Benchmark for Nb2O5 (P2/m)

Density: calculated: DFT (PBEsol) 4.592 g/cm³; DFT (PBE) 4.519 g/cm³; r2SCAN meta-GGA 4.566 g/cm³ | expt.: 4.55 g/cm³ (H-Nb2O5)
Formation energy: calculated: DFT (PBEsol) -2.712 eV/atom; SevenNet-l3i5 (machine-learned potential) -2.511 eV/atom; SevenNet-0 (machine-learned potential) -2.553 eV/atom; SevenNet-l3i5+D3(BJ) (machine-learned potential) -2.477 eV/atom; SevenNet-0+D3(BJ) (machine-learned potential) -2.518 eV/atom; DFT (PBE) -2.623 eV/atom; r2SCAN meta-GGA -2.862 eV/atom; r2SCAN+rVV10 -2.885 eV/atom | expt.: -454 kcal/mol, or -2.812 eV/atom (formation enthalpy, high-temperature form, 298 K); -1902 kJ/mol, or -2.8162 eV/atom (formation enthalpy, α, 298 K); -1899.5 kJ/mol, or -2.8125 eV/atom (formation enthalpy, α, 298 K)
Band gap: calculated: DFT (PBE) 1.69 eV; r2SCAN+rVV10 2.12 eV; GW (G0W0 from PBE) 2.73 eV; GW (G0W0 from PBEsol) 2.86 eV; PBE0+D3(BJ) 3.79 eV; LAK 2.22 eV; LDA (VWN) 1.62 eV; r2SCAN meta-GGA 2.07 eV; DFT-LDA 1.59 eV; PBE0+D3(BJ)-ATM 3.62 eV; TPSS 1.79 eV; PBE+D2 1.71 eV; DFT (PBEsol) 1.67 eV; HSEsol 2.95 eV | expt.: 3.1 eV (monoclinic, powder, diffuse reflectance spectroscopy)